Within DFT-PBEsol, Sc₂ZrO (Cmmm, orthorhombic) is found to have an atomic volume of 17.0 A^3/atom.
Within rVV10, β-AuSe (+1.5% uniaxial strain along [001], other dimensions held) (remark: without LO-TO splitting) is found to have a highest-frequency Γ mode without LO–TO splitting of 206 1/cm.
Within WC, CrMoRu (Imma, orthorhombic) (remark: doubtful: it includes the strain energy of another functional's geometry) is found to have a formation energy from the elements of 0.23 eV/atom.
Cd2Sn2S3Se (R3m) (on the lattice of Pb2Sn2S3Se) was studied in DFT-r2SCAN, where its min. optical phonon freq. at Γ (imag. as negative) equals -30.35 1/cm.
Within DFT-PBEsol, RhF₃ (R3̄c, rhombohedral) is found to have an atomic volume of 11.7 A^3/atom. In the lab, it shows a volume of 11.64 Å³/atom (diffraction).
Within PET-OMat-S (machine-learned potential), HfTiZn₄Al₂ (P6̄m2, hexagonal) is found to have an atomic volume of 16.5 A^3/atom.
Within DFT-r2SCAN, Ag₂HgGeS₂TeSe (P1, triclinic) is found to have a calculated minimum vertical band gap of 0.251 eV.
LuPO4 (P4/nbm) was studied in MACE-MPA-0+D3(BJ) (machine-learned potential), where its atomic volume equals 10.4 A^3/atom. Measurements on LuPO4 (I41/amd) find a volume of 11.45 Å³/atom (diffraction).
YCuTe₂ (P2/m, monoclinic) was studied in DFT-r2SCAN, where its atomic volume equals 28.1 A^3/atom.
Within DFT-r2SCAN, Ge₃Sn₆C (R3m, rhombohedral) (at 3 GPa) is found to have a dilatation ΔV/V of -4.699 %.
Within DFT-PBEsol, ZnCN₂ (I4̄m2, tetragonal) is found to have a calculated minimum vertical band gap of 3.607 eV.
Within vdW-DF-cx, Y₂Ru₂Zn (Immm, orthorhombic) (remark: doubtful: it includes the strain energy of another functional's geometry) is found to have a formation energy from the elements of -0.31 eV/atom.